First-principles data

CsGaS3 [P21/c], temperature: 300 by Boltzmann equation in PET-MAD, on a structure that the potential relaxed and DFT didn't -> coherence fraction κC/κL at 300 K (MLIP, BTE) 27 %, 4ph share of the total scattering rate of heat-carrying phonons at 300 K (phonon BTE with an ML potential) 17 %, κ-weighted median phonon MFP (MLIP, BTE, 300 K) 4.6 nm
HgHfO3 [R-3c], temperature: 300 by Boltzmann equation in PET-MAD, on a structure that the potential relaxed and DFT didn't -> coherence fraction κC/κL at 300 K (MLIP, BTE) 6 %, 4ph share of the total scattering rate of heat-carrying phonons at 300 K (phonon BTE with an ML potential) 10 %, κ-weighted median phonon MFP (MLIP, BTE, 300 K) 8.7 nm
RuPSe [P2_1/c], temperature: 300 by Boltzmann equation in PET-MAD, on a structure that the potential relaxed and DFT didn't -> coherence fraction κC/κL at 300 K (MLIP, BTE) 1 %, 4ph share of the total scattering rate of heat-carrying phonons at 300 K (phonon BTE with an ML potential) 3 %, κ-weighted median phonon MFP (MLIP, BTE, 300 K) 86.1 nm
M'-YTaO4, temperature: 300 by Boltzmann equation in PET-OMAD, on a structure that the potential relaxed and DFT didn't -> coherence fraction κC/κL at 300 K (MLIP, BTE) 6 %, 4ph share of the total scattering rate of heat-carrying phonons at 300 K (phonon BTE with an ML potential) 4 %, κ-weighted median phonon MFP (MLIP, BTE, 300 K) 18.9 nm
marcasite FeTe2 [Pnnm], temperature: 300 by Boltzmann equation in PET-MAD, on a structure that the potential relaxed and DFT didn't -> coherence fraction κC/κL at 300 K (MLIP, BTE) 0.0 %, 4ph share of the total scattering rate of heat-carrying phonons at 300 K (phonon BTE with an ML potential) 3 %, κ-weighted median phonon MFP (MLIP, BTE, 300 K) 77.4 nm, aa component of the lattice thermal conductivity tensor at 300 K (phonon Boltzmann equation, ML interatomic potential) 17.11 W/m·K, lattice thermal conductivity κb at 300 K from BTE calculations with an ML potential 16.03 W/m·K, c-axis phonon thermal conductivity κph at T = 300 K (Boltzmann transport equation, MLFF) 16.30 W/m·K; vs experiment: thermal conductivity 3.36 W/(m K) (polycrystal, 300 K, measured total)
CsCuTeO3 [P2_1/m], temperature: 300 by Boltzmann equation in PET-MAD, on a structure that the potential relaxed and DFT didn't -> coherence fraction κC/κL at 300 K (MLIP, BTE) 17 %, 4ph share of the total scattering rate of heat-carrying phonons at 300 K (phonon BTE with an ML potential) 20 %, κ-weighted median phonon MFP (MLIP, BTE, 300 K) 6.0 nm
CaNb2O4 [Pbcm], temperature: 300 by Boltzmann equation in PET-MAD, on a structure that the potential relaxed and DFT didn't -> coherence fraction κC/κL at 300 K (MLIP, BTE) 2 %, 4ph share of the total scattering rate of heat-carrying phonons at 300 K (phonon BTE with an ML potential) 5 %, κ-weighted median phonon MFP (MLIP, BTE, 300 K) 40.9 nm
SrZnPt2O6 [C2/m], temperature: 300 by Boltzmann equation in PET-MAD, on a structure that the potential relaxed and DFT didn't -> coherence fraction κC/κL at 300 K (MLIP, BTE) 2 %, 4ph share of the total scattering rate of heat-carrying phonons at 300 K (phonon BTE with an ML potential) 5 %, κ-weighted median phonon MFP (MLIP, BTE, 300 K) 38.3 nm
Y2O2Te [I4/mmm], temperature: 300 by Boltzmann equation in PET-MAD, on a structure that the potential relaxed and DFT didn't -> coherence fraction κC/κL at 300 K (MLIP, BTE) 1 %, 4ph share of the total scattering rate of heat-carrying phonons at 300 K (phonon BTE with an ML potential) 12 %, κ-weighted median phonon MFP (MLIP, BTE, 300 K) 19.0 nm
BaAg2Hg2O4 [P4/nbm], temperature: 300 by Boltzmann equation in PET-MAD, on a structure that the potential relaxed and DFT didn't -> coherence fraction κC/κL at 300 K (MLIP, BTE) 15 %, 4ph share of the total scattering rate of heat-carrying phonons at 300 K (phonon BTE with an ML potential) 11 %, κ-weighted median phonon MFP (MLIP, BTE, 300 K) 12.3 nm
PbSb2O6-type SrSb2O6 [P-31m], temperature: 300 by Boltzmann equation in PET-MAD, on a structure that the potential relaxed and DFT didn't -> coherence fraction κC/κL at 300 K (MLIP, BTE) 2 %, 4ph share of the total scattering rate of heat-carrying phonons at 300 K (phonon BTE with an ML potential) 5 %, κ-weighted median phonon MFP (MLIP, BTE, 300 K) 37.9 nm
KSb [I4_1/a], temperature: 300 by Boltzmann equation in PET-MAD, on a structure that the potential relaxed and DFT didn't -> coherence fraction κC/κL at 300 K (MLIP, BTE) 18 %, 4ph share of the total scattering rate of heat-carrying phonons at 300 K (phonon BTE with an ML potential) 12 %, κ-weighted median phonon MFP (MLIP, BTE, 300 K) 15.6 nm
La2GeCl2 [R-3m], temperature: 300 by Boltzmann equation in PET-MAD, on a structure that the potential relaxed and DFT didn't -> coherence fraction κC/κL at 300 K (MLIP, BTE) 2 %, 4ph share of the total scattering rate of heat-carrying phonons at 300 K (phonon BTE with an ML potential) 8 %, κ-weighted median phonon MFP (MLIP, BTE, 300 K) 27.3 nm
Na2SrCdSb2 [Pmc2_1], temperature: 300 by Boltzmann equation in PET-MAD, on a structure that the potential relaxed and DFT didn't -> coherence fraction κC/κL at 300 K (MLIP, BTE) 19 %, 4ph share of the total scattering rate of heat-carrying phonons at 300 K (phonon BTE with an ML potential) 11 %, κ-weighted median phonon MFP (MLIP, BTE, 300 K) 8.5 nm
Ba2PbTiO6 [Fm-3m], temperature: 300 by Boltzmann equation in PET-MAD, on a structure that the potential relaxed and DFT didn't -> coherence fraction κC/κL at 300 K (MLIP, BTE) 14 %, 4ph share of the total scattering rate of heat-carrying phonons at 300 K (phonon BTE with an ML potential) 12 %, κ-weighted median phonon MFP (MLIP, BTE, 300 K) 5.7 nm
CuGaO2 [R-3m], temperature: 300, grain: 20 by Boltzmann equation in PET-MAD, on a structure that the potential relaxed and DFT didn't -> coherence fraction κC/κL at 300 K (MLIP, BTE) 1 %, 4ph share of the total scattering rate of heat-carrying phonons at 300 K (phonon BTE with an ML potential) 17 %, κ-weighted median phonon MFP (MLIP, BTE, 300 K) 90.5 nm, average lattice thermal conductivity at 300 K for a grain size of 20 nm (BTE, machine-learning potential) 7.49 W/m·K
Li2Sm2CuAs3 [P6_3mc], temperature: 300 by Boltzmann equation in PET-OMat, on a structure that the potential relaxed and DFT didn't -> coherence fraction κC/κL at 300 K (MLIP, BTE) 3 %, 4ph share of the total scattering rate of heat-carrying phonons at 300 K (phonon BTE with an ML potential) 7 %, κ-weighted median phonon MFP (MLIP, BTE, 300 K) 30.4 nm
Cs2Te [Fm-3m], temperature: 300 by Boltzmann equation in PET-MAD, on a structure that the potential relaxed and DFT didn't -> coherence fraction κC/κL at 300 K (MLIP, BTE) 5 %, 4ph share of the total scattering rate of heat-carrying phonons at 300 K (phonon BTE with an ML potential) 25 %, κ-weighted median phonon MFP (MLIP, BTE, 300 K) 10.5 nm
AcBO3 [P2_1/m], temperature: 300 by Boltzmann equation in PET-OMat, on a structure that the potential relaxed and DFT didn't -> coherence fraction κC/κL at 300 K (MLIP, BTE) 13 %, 4ph share of the total scattering rate of heat-carrying phonons at 300 K (phonon BTE with an ML potential) 16 %, κ-weighted median phonon MFP (MLIP, BTE, 300 K) 12.1 nm
Li2SmCuAs2 [P6_3mc], temperature: 300 by Boltzmann equation in PET-OMat, on a structure that the potential relaxed and DFT didn't -> coherence fraction κC/κL at 300 K (MLIP, BTE) 2 %, 4ph share of the total scattering rate of heat-carrying phonons at 300 K (phonon BTE with an ML potential) 8 %, κ-weighted median phonon MFP (MLIP, BTE, 300 K) 36.6 nm
CaMgBeSb2 [P3m1], temperature: 300, grain: 50 by Boltzmann equation in PET-MAD, on a structure that the potential relaxed and DFT didn't -> coherence fraction κC/κL at 300 K (MLIP, BTE) 3 %, 4ph share of the total scattering rate of heat-carrying phonons at 300 K (phonon BTE with an ML potential) 9 %, κ-weighted median phonon MFP (MLIP, BTE, 300 K) 38.2 nm, average lattice thermal conductivity at 300 K for a grain size of 50 nm (BTE, machine-learning potential) 1.77 W/m·K
SrMgGe2O6 [C2/c], temperature: 300 by Boltzmann equation in PET-MAD, on a structure that the potential relaxed and DFT didn't -> coherence fraction κC/κL at 300 K (MLIP, BTE) 10 %, 4ph share of the total scattering rate of heat-carrying phonons at 300 K (phonon BTE with an ML potential) 6 %, κ-weighted median phonon MFP (MLIP, BTE, 300 K) 24.3 nm
RbZn2ScS4 [P-3m1], temperature: 300 by Boltzmann equation in PET-MAD, on a structure that the potential relaxed and DFT didn't -> coherence fraction κC/κL at 300 K (MLIP, BTE) 3 %, 4ph share of the total scattering rate of heat-carrying phonons at 300 K (phonon BTE with an ML potential) 9 %, κ-weighted median phonon MFP (MLIP, BTE, 300 K) 29.3 nm
Rb2S [Fm-3m], temperature: 300 by Boltzmann equation in PET-MAD, on a structure that the potential relaxed and DFT didn't -> coherence fraction κC/κL at 300 K (MLIP, BTE) 3 %, 4ph share of the total scattering rate of heat-carrying phonons at 300 K (phonon BTE with an ML potential) 18 %, κ-weighted median phonon MFP (MLIP, BTE, 300 K) 33.5 nm